Cu2AuGaSe4 (I-42m) by HSE06 -> theoretical energy band gap 0.00 eV
ordered Sr$_{0.5}$Ca$_{0.5}$AgAs (P$\bar{3}$m1) by PBEsol -> theoretical energy band gap 0.00 eV
IrSnPb (P4/nmm), 1 + 1 superlattice by HSE06 -> theoretical energy band gap 0.00 eV
Ni2 W1 (Cmcm) by WC -> theoretical energy band gap 0.00 eV
As1 O6 Sb1 U1 (Cm), (1+1) SL by mBJ -> theoretical energy band gap 1.39 eV
Rh1 V2 (C2/m) by r2SCAN -> theoretical energy band gap 0.00 eV
Ni1 Pt4 Ru1 (Amm2) by HISS -> theoretical energy band gap 0.00 eV
FeCoZnSi (P4/mmm), 1 + 1 superlattice by WC -> theoretical energy band gap 0.00 eV
Ge1 Se2 (I$\bar{4}$2d) by LDA (remark: doubtful: it relaxed to a cell whose proportions differ from the given one's by over 8%) -> theoretical energy band gap 1.01 eV; vs experiment: Ge1 Se2 (amorphous): optical gap = 2.1 eV (298 K)
Au1 Sc2 Tl1 (P4/mmm) by HSE06 -> theoretical energy band gap 0.00 eV
Co8 Ir1 Rh1 (P2/m), (1+1) SL by r2SCAN -> theoretical energy band gap 0.00 eV
ordered Zr$_{0.5}$Ti$_{0.5}$O$_2$ (P2$_1$/m), (4+4) SL by HSE06 -> theoretical energy band gap 4.19 eV; vs experiment: Zr0.5Ti0.5O2 (alloy, Pbcn): band gap = 3.65 eV (diffuse reflectance at room temperature)
ordered Hf$_{0.5}$Ti$_{0.5}$PdNiAl (P$\bar{4}$m2), (1+1) SL by r2SCAN+rVV10 -> theoretical energy band gap 0.00 eV
ordered Ta$_{0.5}$Nb$_{0.5}$N (Pbcm), (2+2) SL by r2SCAN -> theoretical energy band gap 0.00 eV
Pt2Ag5Au5 (Pmma), 2 + 2 superlattice by LDA -> theoretical energy band gap 0.00 eV
ordered Cs$_{2.5}$K$_{0.5}$As (P$\bar{6}$m2) by r2SCAN (remark: doubtful: the gap is so narrow that the bands may be crossed or inverted) -> theoretical energy band gap 0.05 eV
ordered CaCd$_{0.5}$Zn$_{0.5}$S$_2$ (Pmm2) by r2SCAN -> theoretical energy band gap 2.47 eV
BiTaO4 (P2/c) by DD-r2SCANH -> theoretical energy band gap 4.23 eV; vs experiment: BiTaO4 (phase not stated): band gap = 2.7 eV
Bi1 Ga1 Se1 (C2/m) by HSE06+D3 -> theoretical energy band gap 0.84 eV
Ga1 Ir1 Ru1 Ti1 (R$\bar{3}$m), (2+2) SL by HSE06 -> theoretical energy band gap 1.04 eV
MoAs (P-6m2) by HSE06 -> theoretical energy band gap 0.00 eV
MnGaB (C2/m) by HSE06 (remark: doubtful) -> theoretical energy band gap 0.47 eV
ordered In$_2$Te$_{0.5}$S$_{0.5}$ (Cm), (1+1) SL by HSE06 -> theoretical energy band gap 0.00 eV
Zr2Pd4ZnGa (P-3m1), 1 + 1 superlattice by SCAN -> theoretical energy band gap 0.00 eV
Al6 As1 N3 P2 (Pm) by MS-PBEl -> theoretical energy band gap 0.00 eV
Ba1 Bi2 Zn2 (I4/mmm) by SG4 -> theoretical energy band gap 0.00 eV
Br2 Cl2 Mn1 Rb2 (I4/mmm), (1+1) SL by PBEsol (remark: not the ground state) -> theoretical energy band gap 0.88 eV
ordered Sr$_{0.5}$Ca$_{0.5}$GeO$_3$ (Pmma), (2+2) SL by HSE06 -> theoretical energy band gap 2.42 eV
Al1 Fe1 P1 Ru1 (Pmm2), (1+1) SL by HSE06 (remark: doubtful: the cell isn't fully relaxed) -> theoretical energy band gap 0.00 eV
BiNbO4 (P2/c) by DD-r2SCANH -> theoretical energy band gap 3.57 eV; vs experiment: BiNbO4 (phase not stated): band gap = 3.5 eV
S2 Se2 Sn1 Zr1 (Cm) by HSE06+D3(BJ) (remark: doubtful) -> theoretical energy band gap 0.39 eV
PdRu (P-6m2), 1 + 1 superlattice by PBEsol -> theoretical energy band gap 0.00 eV